Ga$_2$AlN$_3$ (space group P3m1, trigonal) was studied in GW (G₀W₀@PBEsol), where its theoretical bandgap energy equals 3.65 eV. When Ga2AlN3 (alloy, P63mc) is measured, the band gap is 4.09 eV (film, photoluminescence peak).
ordered In$_{0.75}$Ga$_{0.25}$Te$_{0.5}$Se$_{0.5}$ (space group P3m1, trigonal) ((0001) plane strained biaxially by +2.4%) was studied in rev-vdW-DF2, where its theoretical bandgap energy equals 0.20 eV.
TiWO$_5$ (space group Pmn2$_1$, orthorhombic) (+1% strain applied along the [010] axis) was studied in GGA-PBE, where its theoretical bandgap energy equals 1.38 eV.
Nb$_2$CuAl (space group Pmmm, orthorhombic) ((001) plane strained biaxially by -0.5%) was studied in GGA-PBEsol, where its theoretical bandgap energy equals 0.00 eV.
ordered TiCl$_{1.5}$I$_{1.5}$ (space group Amm2, orthorhombic) was studied in rev-vdW-DF2, where its theoretical bandgap energy equals 0.00 eV.
ordered NbS$_{0.5}$SeTe$_{0.5}$ (space group P3m1, trigonal) (P3m1-type order, 19% pairs of dissimilar atoms) was studied in DFT-LDA, where its theoretical bandgap energy equals 0.00 eV.
Ba$_4$Bi$_3$ (space group I$\bar{4}$3d, cubic) was studied in DFT-LDA, where its theoretical bandgap energy equals 0.00 eV.
Within GGA-PBEsol, Fe$_2$Co$_2$PdNi$_3$ (space group Pmm2, orthorhombic) ((001) plane strained biaxially by +3%) is found to have a theoretical bandgap energy of 0.00 eV.
t-ZrO$_2$ was studied in GW (G₀W₀@PBE), where its theoretical bandgap energy equals 5.55 eV. Measurements on it find a band gap of 5.8 eV (tetragonal).
CaCdAsI (space group Pmm2, orthorhombic) (1 GPa) was studied in GLLB-SC, where its theoretical bandgap energy equals 2.29 eV.
Within GFN1-xTB (tight binding), anatase TiO$_2$ (space group I4$_1$/amd, tetragonal) (starting from the C2/c structure) is found to have a theoretical bandgap energy of 1.72 eV. Experimentally, TiO2 (I41/amd) has a band gap of 3.2 eV (anatase, bulk value).
Within HSE06@PBE, AgAlTe2 (space group I-42d) (+2.25% biaxial strain in the (001) plane, other dimensions held) is found to have a theoretical bandgap energy of 1.68 eV. When unstrained AgAlTe2 (chalcopyrite, I-42d) is measured, the band gap is 2.27 eV (300 K).
Within HSE06@PBE, ZrHf2O6 (space group C222) (on the lattice of GeHf2O6) is found to have a theoretical bandgap energy of 6.01 eV.
IrPd$_3$ (space group P$\bar{6}$m2, hexagonal) (same cell size and shape as IrRh$_3$) was studied in GGA-PBEsol, where its theoretical bandgap energy equals 0.00 eV.
BaPbSn$_2$S$_4$ (space group C2/m, monoclinic) ((010) plane strained biaxially by +0.5%) was studied in PBEsol0, where its theoretical bandgap energy equals 1.92 eV.
Within DFT-LDA, Sn$_2$HfS$_6$ (space group P$\bar{3}$m1, trigonal) ((0001) plane strained biaxially by -3%) is found to have a theoretical bandgap energy of 0.71 eV.
Within GGA-PBEsol, a sheet of SnNBr is found to have a theoretical bandgap energy of 1.57 eV.
CaMg$_2$Bi$_2$ (space group P$\bar{3}$m1, trigonal) ((0001) plane strained biaxially by +1%) was studied in HSE06@PBE, where its theoretical bandgap energy equals 1.02 eV.
InNbP$_2$I$_2$ (space group P2/m, monoclinic) (4.5 GPa) was studied in r2SCAN+rVV10, where its theoretical bandgap energy equals 0.00 eV.
Within PBE+rVV10L, Ag2Cu2PF (space group P4mm) (at 5 GPa) is found to have a theoretical bandgap energy of 0.00 eV.
MgCd3Zn4O8 (space group Pm) (+2.25% uniaxial strain along [001], other dimensions held) was studied in B3LYP, where its theoretical bandgap energy equals 2.16 eV.
MgCuZn (space group Imma, orthorhombic) ((001) plane strained biaxially by -1.6%) was studied in GGA-PBEsol, where its theoretical bandgap energy equals 0.00 eV.
pyrochlore In$_2$Ge$_2$O$_7$ was studied in r2SCAN+D3(BJ), where its theoretical bandgap energy equals 2.10 eV. Measurements on In2Ge2O7 (C2/m) find a band gap of 4.43 eV.
beta-Ag$_2$Se ((001) plane strained biaxially by +1.5%) was studied in GGA-PBEsol, where its theoretical bandgap energy equals 0.00 eV. When unstrained Ag2Se (P212121) is measured, the band gap is 0.07 eV (approximate).
RuW$_7$ (space group Im$\bar{3}$m, cubic) (-1.6% strain applied along the [111] axis) was studied in GGA-PBEsol, where its theoretical bandgap energy equals 0.00 eV.
In$_2$GaPAs$_2$ (space group Cm, monoclinic) ((001) plane strained biaxially by +2%) was studied in HSE06+D4 (remark: doubtful: the step to a band edge, which was taken from another method's bands, may not hold here), where its theoretical bandgap energy equals 0.64 eV.
W$_3$GeSi$_5$ (space group Fmm2, orthorhombic) (-3% strain applied along the [001] axis) was studied in GGA-PBE, where its theoretical bandgap energy equals 0.00 eV.
ordered Ga$_{0.5}$Al$_{0.5}$N (space group P3m1, trigonal) was studied in GGA-PBEsol, where its theoretical bandgap energy equals 2.64 eV.
Be$_2$Ru (space group P6$_3$/mmc, hexagonal) was studied in SCAN, where its theoretical bandgap energy equals 0.00 eV. Measurements on Be2Ru (phase not stated) find a band gap of 0 eV (a metal, no gap).
Within DFT-LDA, a sheet of TiReS$_2$Se$_2$ is found to have a theoretical bandgap energy of 0.00 eV.
Within HSE, WMoS2Se2 (space group P-6m2) (-1.5% biaxial strain in the (0001) plane) is found to have a theoretical bandgap energy of 1.17 eV. Measurements on WMoS2Se2 (alloy, P63/mmc) find an optical gap of 1.74 eV (nanostructure, UV-Vis absorbance).
Within rSCAN, ZrMo$_2$O$_8$ (space group P$\bar{3}$m1, trigonal) ((0001) plane strained biaxially by +1.5%) is found to have a theoretical bandgap energy of 3.48 eV.